How well do first-principles methods describe LiPtAl2 (Fm-3m)?

Volume
- calculated, PET-OMAD-S (machine-learned potential): 13.75 Å³/atom
- calculated, HSE06 hybrid DFT: 13.79 Å³/atom
- calculated, r²SCAN+rVV10: 13.74 Å³/atom
- calculated, MS0: 13.73 Å³/atom
- calculated, DFT (PBE): 14.11 Å³/atom
- calculated, HISS: 13.68 Å³/atom
- calculated, PET-OMat-S (machine-learned potential): 14.1 Å³/atom
- calculated, r2SCAN meta-GGA: 13.82 Å³/atom
- calculated, WC: 13.92 Å³/atom
- calculated, DFT (PBEsol): 13.75 Å³/atom
- calculated, DFT-LDA: 13.48 Å³/atom
- experiment: 13.44 Å³/atom (diffraction)

Lattice constant a
- calculated, r2SCAN meta-GGA: 6.042 Å
- calculated, DFT (PBEsol): 6.037 Å
- experiment: 5.991 Å (diffraction)